First-principles data

zinc sulfide (ZnS) (#156)
functional: PBEsol
volume: 19 Å^3/atom
experimental value: ZnS (16-layer polytype, P63mc): volume 19.78 Å³/atom (diffraction)

Cs3BiSbBr9 (#156)
functional: PBEsol
volume: 38 Å^3/atom

Fe4Co5Pt intermetallic (#65), -1% uniaxial strain along [001]
functional: PBEsol
volume: 11 Å^3/atom

yttrium indium nitride (YInN2) (#8), +2.4% biaxial strain in the (010) plane
functional: PBEsol
volume: 14 Å^3/atom